{"formula": "(100)-oriented orthorhombic Ga3In2PAs4 surface", "sg": "Imm2", "case": "8.2 Å thin film", "xc": "HSEsol", "calculated VBM–CBM gap [eV]": 1.61}
{"formula": "rock salt SrS", "sg": "Fm-3m", "xc": "SG4", "calculated VBM–CBM gap [eV]": 2.36, "lab value": "band gap = 4.32 eV (an indirect gap, at an unstated temperature)"}